| formula | symmetry | case | method | remark | result | observed |
|---|---|---|---|---|---|---|
| Pb8Se3S5 | P2/m | - | LAK | - | ΔE_f -0.8 eV atom⁻¹ | - |
| Fe3NiSi4 | R3 | neutral Ni vacancy, 32-atom cell | PBEsol+DMFT | - | largest persistent d-electron local moment in the paramagnet 0.654 μB; maximum short-time (τ = 0) d-shell moment 1.732 μB | - |
| CaLa2O4 | Fd-3m | neutral calcium monovacancy (V_Ca), 28-atom host supercell, chemical potentials taken from the elemental phases | GGA-PBEsol | - | E_f 8.9 eV | - |
| FeIr3 | P4/mmm | lutetium on the iridium site (Lu_Ir) (site 1 of 2), substituted fraction x = 1/24 | GGA-PBEsol | - | lattice parameter a 3.789 angstrom; length of lattice vector c 3.784 angstrom; average of the 12 shortest interatomic distances from the doping site 2.753 angstrom; relative change in volume per atom 1.691 % | - |
| Rb3K2CuP2 | R-3m | - | HSE | - | theoretical bandgap energy 1.6 eV | - |
| MgV2O4 | I4_1/amd | - | r²SCAN | not the ground state | DOS near E_F (about ±0.4 eV) 0.513 states/eV per atom; near-E_F spin polarization 99.54 %; maximum local spin moment 1.647 μB | ordered moment 0.7 μB (for V, neutron diffraction) |
| Zn3GeSb4 | I-42m | neutral carbon interstitial (C_i), 32-site supercell | r2SCAN+SOC | - | DOS near E_F (about ±0.4 eV) 0.315 states/eV per atom | - |
| NaAlPb2O6 | R3 | palladium on the sodium site (Pd_Na), substituted fraction x = 1/4 | r²SCAN | doubtful: the moment doesn't fit the electron count, so bands are partly filled on this k-mesh | total spin magnetic moment of the cell 1.618 μB; maximum local spin moment 1.341 μB | - |
| (110)-oriented TiNbMoZn surface | P4mm | 4.6 Å thick film | GGA-PBEsol | - | surface energy 2.2 J/m2 | - |
| Ba4PtO6 | R-3c | indium on the platinum site (In_Pt), substituted fraction x = 1/4 | r2SCAN+rVV10 | doubtful | total spin magnetic moment of the cell 0.926 μB | - |
| AuAsTe4 | C2/m | neutral Te interstitial, 36-atom cell | vdW-DF3-opt2 | - | DOS near E_F (about ±0.4 eV) 0.508 states/eV per atom | - |
| YSc2GaN | P4/mmm | - | r²SCAN | - | DOS near E_F (about ±0.4 eV) 0.441 states/eV per atom | - |
| Mg3Y3PdGa2 | P31m | neutral Pd-on-Mg antisite, 27-atom cell | r2SCAN+SOC | - | DOS near E_F (about ±0.4 eV) 0.730 states/eV per atom | - |
| ordered Ti2Ge0.5Si0.5 | P4/mcc | - | r2SCAN+SOC | - | DOS near E_F (about ±0.4 eV) 0.556 states/eV per atom | - |
| (110)-oriented ordered SrS0.25Se0.75 surface | P2/c | 11.0 Å thick film | r²SCAN | - | surface energy 0.6 J/m2 | - |
| TlAt (thallium astatide) | Fm-3m | (001) surface plane, 14.0 Å thick film | PET-MAD-S 1.6 (machine-learned potential) | - | surface energy 0.1 J/m2 | - |
| Ti2CO | I4_1/amd | silicon on the carbon site (Si_C), substituted fraction x = 1/8 | GGA-PBEsol | - | substitution energy 4.1 eV | - |
| α-cristobalite GeO2 | P41212 | neutral O vacancy, 24-atom cell, Ge-rich | r²SCAN | - | E_f 0.6 eV | - |
| (111)-oriented Fe2Rh6B surface | Fm-3m | 8.9 Å thick film | GGA-PBEsol | - | work function 5.2 eV | - |
| Ge3Se2Te | P3m1 | Cl substituting for Se (site 1 of 2), 1 in 8 | HSE | - | theoretical maximum gap around the Fermi energy 0.603 eV; theoretical energy gap between occupied and unoccupied states 0.000 eV | - |
| Nb3Ni | Pm-3n | - | r²SCAN | - | mass density 8.599 g/cm³; mean nearest-neighbor separation 2.610 angstrom; lattice parameter a 5.070 angstrom; average distance between Nb and its 14 nearest neighbours 2.946 angstrom | - |
| Zr3Ti3Sn2Si | P-62m | antimony on the tin site (Sb_Sn), x_Sb = 25% | r2SCAN+D3(BJ)-ATM | - | DOS near E_F (about ±0.4 eV) 0.503 states/eV per atom | - |
| Ba2Pt2Al | R-3m | (11-20) surface, 6.5 Å film | HISS | - | work function 2.3 eV | - |
| (11-20)-oriented ordered In0.4Al0.6P surface | R3m | 4.0 Å thick film | r²SCAN | - | valence band maximum below the vacuum level 6.0 eV | - |
| RbMnO4 (rubidium permanganate) | Pnma | rhenium on the manganese site (Re_Mn), substituted fraction x = 1/4 | DSH | - | theoretical maximum gap around the Fermi energy 6.288 eV; theoretical energy gap between occupied and unoccupied states 6.288 eV | - |
| CaP2N4 | Cc | molybdenum on the phosphorus site (Mo_P) (site 2 of 2), substituted fraction x = 1/8 | rev-vdW-DF2 | doubtful | theoretical maximum gap around the Fermi energy 1.851 eV | - |
| BaMg2Bi2 | I4/mmm | - | HISS | - | theoretical bandgap energy 0.7 eV | - |
| V2Si2O7 | C2/m | boron on the silicon site (B_Si), substituted fraction x = 1/6 | HSE | doubtful: the cell isn't fully relaxed | substitution energy 2.7 eV | - |
| (100)-oriented V5Al2 surface | C2/m | 9.1 Å thick film | GGA-PBEsol | - | work function 4.0 eV | - |
| Y3Au4Si4 | Immm | silver on the gold site (Ag_Au) (3-fold site), x_Ag = 25% | r²SCAN | - | lattice parameter a 4.117 angstrom; unit-cell parameter b 4.217 angstrom; length of lattice vector c 25.00 angstrom; average of the 3 shortest interatomic distances from the doping site 2.419 angstrom; relative change in volume per atom 0.377 % | - |
| Ga4AlN2P3 | R3m | (11-20) surface, 7.2 Å film | DFT-LDA | doubtful: it includes the strain energy of another functional's geometry | surface energy 0.7 J/m2 | - |
| Pt2NiAl4 | R-3m | - | vdW-DF3-opt2 | - | DOS near E_F (about ±0.2 eV) 0.398 states/eV per atom | - |